Computed values

GeTiO4 (space group P-42_1m) / DFT (LDA) / computed band gap Eg 1.34 eV
cubic GeTe (space group Fm-3m), (100) surface, 12.0 Å film / DFT (PBE) (remark: doubtful: the cells may differ in a second way, such as a distortion that only some of them made, so their differences needn't come from the stated change) / electron affinity 3.59 eV; vs lab value: GeTe (R3m): electron affinity = 4.2 eV (2e+20 carriers per cm³, from Al-Al2O3-GeTe junction, tunnelling)
Cd4S2SeTe (space group Pm) / PET-MAD-S 1.6 (machine-learned potential) / mean atomic volume 28.5 Å3/atom
Sb2SeTe2 (space group R3m), free-standing 2D crystal, 1 layer / PBE+D3(BJ) (remark: doubtful) / ionization potential 4.88 eV
WC-type MoN (space group P-6m2), (11-20) surface, 7.1 Å film / DFT (PBEsol) / mean nearest-neighbour distance 2.100 Å / extent of the slab's atomic coordinates along the surface normal 5.543 Å / smallest interatomic separation 2.048 Å
AsSbBrCl2I3, free-standing 2D crystal / DFT (PBE) (remark: doubtful) / ionization potential 6.84 eV
ZrTe (space group P-6m2), (11-20)-oriented surface, 3.8 Å film / DFT (PBEsol) / computed band gap Eg 0.00 eV
CaAl2Ge2 (space group P-3m1), (10-11)-oriented surface, 13.0 Å film / DFT (PBE) / vacuum work function 4.17 eV
NiCu2 (space group Immm), (100)-oriented surface, 5.0 Å film / PET-OMat-S (machine-learned potential) / surface formation energy 1.96 J/m^2
TaMoN2 (space group P-3m1) / PET-MAD-S 1.6 (machine-learned potential) / c44 249.4 GPa
VB, (110) film, about 8 Å thick, with Nb for the outermost V / DFT (PBE) / vacuum work function 4.05 eV
Ca2N (space group R-3m), (11-20) surface, 8.9 Å film / WC (remark: doubtful: it includes the strain energy of another functional's geometry) / surface formation energy 1.04 J/m^2
Na3PSe4 (space group P-42_1c) / MS2 / computed Eg^dir 1.641 eV
Zr2Sn2S7Se (space group Cm), neutral S monovacancy (V_S) (site 3 of 5), 24-atom cell, from the pure elements / PET-OMat-S (machine-learned potential) / formation energy E_f 0.97 eV
NaAlSi (space group P4/nmm), (100)-oriented surface, 8.2 Å film / DFT (r2SCAN) (remark: doubtful: it includes the strain energy of another functional's geometry) / surface formation energy 0.70 J/m^2
GaSe (space group P6_3/mmc) / DFT (PBE) / near-Fermi-level density of states (DOS, window half-width ≈ 0.2 eV) 0.300 states/eV per atom
BaCu2As2 (space group I4/mmm), (101)-oriented surface, 3.9 Å film / DFT (PBEsol) / surface formation energy 0.75 J/m^2
HfSnS4 (space group Imma) / DFT (PBEsol) / hole conductivity effective mass (directional harmonic mean) 0.317 m_e
HfNbCrN3 (space group P3m1), (11-20)-oriented surface, 6.3 Å film / MACE-MPA-0 (machine-learned potential) / surface formation energy 2.09 J/m^2
Ni2Cu3, (001) film, about 13 Å thick ({110} on the underlying cubic axes), with Pt for the outermost Ni / DFT (PBE) / vacuum work function 5.31 eV
SrAg2Sn2 (space group I4/mmm), neutral Sr-on-Sn antisite, 25-atom cell, from the pure elements / DFT (PBE) / formation energy E_f 0.55 eV
YHoN2 (space group P4/mmm) / DFT (PBE) / magnetization M 1.01 μ_B/atom
wurtzite InP (space group P63mc), (10-10) surface, 10.9 Å film / DFT (PBE) / surface formation energy 0.50 J/m^2; vs lab value: InP (F-43m): surface energy = 0.86 J/m² ((110) face, fracture surface energy)
La2SSe2 (space group P-6m2), (11-20)-oriented surface, 7.0 Å film / DFT (r2SCAN) / electron affinity 2.54 eV
hexagonal Na3Bi (space group P6_3/mmc), (10-10)-oriented surface, 9.4 Å film / DFT (LDA) (remark: doubtful: it includes the strain energy of another functional's geometry) / surface formation energy 0.60 J/m^2
rutile GeO2, B substitutional on Ge (B_Ge), 1 in 8 / DFT (r2SCAN) / cell length a 4.455 Å / length of lattice vector c 2.831 Å / average of the 6 shortest interatomic distances from the doping site 1.984 Å / relative change in mean atomic volume 0.175 %
Zr3Ag (space group P4/mmm), under -1% of biaxial strain in the (001) plane / DFT (PBEsol) / near-Fermi-level density of states (DOS, window half-width ≈ 0.4 eV) 1.212 states/eV per atom
Ca2F3Cl (space group R3m), (11-20)-oriented surface, 5.9 Å film / DFT (PBE) / mean nearest-neighbour distance 2.293 Å / extent of the slab's atomic coordinates along the surface normal 4.755 Å / smallest interatomic separation 2.168 Å
rutile HfO2 (space group P4_2/mnm) / DFT (PBEsol) / cell length a 4.825 Å / length of lattice vector c 3.213 Å
CdZnSSe (space group P3m1), Al substituting for Zn, 1 in 9 / DFT (r2SCAN) / computed widest gap in the density of states around EF 1.110 eV / computed electronic gap between occupied and empty levels 0.000 eV; vs lab value: Cd0.5Zn0.5S0.5Se0.5 (wurtzite, P63mc): band gap = 2.43 eV (film, 300 K, optical transmission)
Li16Nb2N8O (space group R-3), neutral O interstitial (O_i), 27-atom cell, from the pure elements / DFT (PBEsol) (remark: doubtful: it includes the strain energy of another functional's geometry) / formation energy E_f -0.88 eV
CdI2-type PtO2, free-standing 2D crystal, 2 layers / WC / ionization potential 7.16 eV